Crystal & Symmetry & System & Functional & Result & experimental value \\
\hline
aluminum tantalum nitride AlTaN2 & P6_3mc & - & HSE & calculated minimum direct band gap 1.53 eV; calculated electronic band gap Eg with SOC included 1.11 eV & - \\
In4GeTe3Se & Pa-3 & - & HSE & calculated minimum direct band gap 1.28 eV & - \\
Co2Cr3O12 & Pbcn & - & HSE & calculated minimum direct band gap 3.04 eV & - \\
dolomite-type SrSn(BO3)2 & R-3 & - & HSE & calculated minimum direct band gap 6.29 eV & - \\
Ca8Ga12O25(O2) & R3m & - & HSE & calculated minimum direct band gap 4.50 eV; calculated electronic band gap Eg with SOC included 4.46 eV; ρ_calc 3.57 g/cm^3; ΔE vs. competing phases 31 meV per atom & - \\
rubidium lithium vanadium selenide Rb2LiVSe4 & Fddd & - & HSE & calculated minimum direct band gap 2.07 eV; calculated electronic band gap Eg with SOC included 2.06 eV & - \\
hafnium zirconium ruthenium silicide HfZrRu4Si2 & P4/mmm & - & r²SCAN & calculated minimum direct band gap 0.37 eV & - \\
CaLu2O4 & Fd-3m & - & r2SCANh & calculated minimum direct band gap 5.23 eV; ρ_calc 7.21 g/cm^3; ΔE vs. competing phases 37 meV per atom & CaLu2O4 (CaFe2O4 type, Pnma): density 8.09 g/cm³ (single crystal, X-ray diffraction) \\
barium bismuth chloride BaBiCl5 & C2/c & non-spin-polarized & HSEsol & calculated minimum direct band gap 3.34 eV; ρ_calc 3.45 g/cm^3 & - \\
spinel CdGa2O4 & Fd-3m & - & HSE & calculated minimum direct band gap 3.51 eV; calculated electronic band gap Eg with SOC included 3.40 eV; ρ_calc 6.57 g/cm^3; ΔE vs. competing phases -5 meV per atom & band gap 3.5 eV (powder, diffuse reflectance), density 6.62 g/cm³ (spinel, X-ray density) \\
W2TeSe3 & P63/mmc & - & HSE & calculated minimum direct band gap 1.56 eV & - \\
barium aluminum niobate & Fm-3m & - & HSE & calculated minimum direct band gap 4.49 eV; calculated electronic band gap Eg with SOC included 4.46 eV & - \\
NaAgBeSiS4 & I-4 & - & PBE0 & calculated minimum direct band gap 5.01 eV; ρ_calc 3.13 g/cm^3; ΔE vs. competing phases 18 meV per atom & - \\
AgCu2NbSe4 & P-42m & - & r²SCAN & calculated minimum direct band gap 1.97 eV & - \\
Ti16Ge8O47Se & P1 & - & HSE & calculated minimum direct band gap 4.26 eV; calculated electronic band gap Eg with SOC included 4.26 eV & - \\
Zn8Ge3SiO16 & P2 & - & HSE & calculated minimum direct band gap 3.84 eV & - \\
Ba2BeSiO2N2 & Cmc2_1 & - & HSE & calculated minimum direct band gap 3.84 eV & - \\
SiAsS & P2221 & - & HSE06+D3 & calculated minimum direct band gap 2.92 eV; calculated electronic band gap Eg with SOC included 2.73 eV; ρ_calc 3.48 g/cm^3; ΔE vs. competing phases 5 meV per atom & - \\
lanthanum strontium aluminate & P4_2/nmc & - & HSE & calculated minimum direct band gap 4.72 eV & - \\
Zn6SbIO12 & R-3 & - & HSE & calculated minimum direct band gap 3.32 eV; calculated electronic band gap Eg with SOC included 3.19 eV & - \\
Na3(CO3)F & R-3c & - & HSE & calculated minimum direct band gap 6.54 eV & - \\
La3CuSiTe7 & P6_3 & - & HSE & calculated minimum direct band gap 1.74 eV; calculated electronic band gap Eg with SOC included 1.37 eV & - \\
Mg2Ga2Se3S2 & P-3m1 & - & HSE06+D3 & calculated minimum direct band gap 1.78 eV; calculated electronic band gap Eg with SOC included 1.64 eV; ρ_calc 4.26 g/cm^3; ΔE vs. competing phases 10 meV per atom & - \\
Chevrel-phase MgMo3Se4 & P-1 & - & HSE & calculated minimum direct band gap 1.83 eV & - \\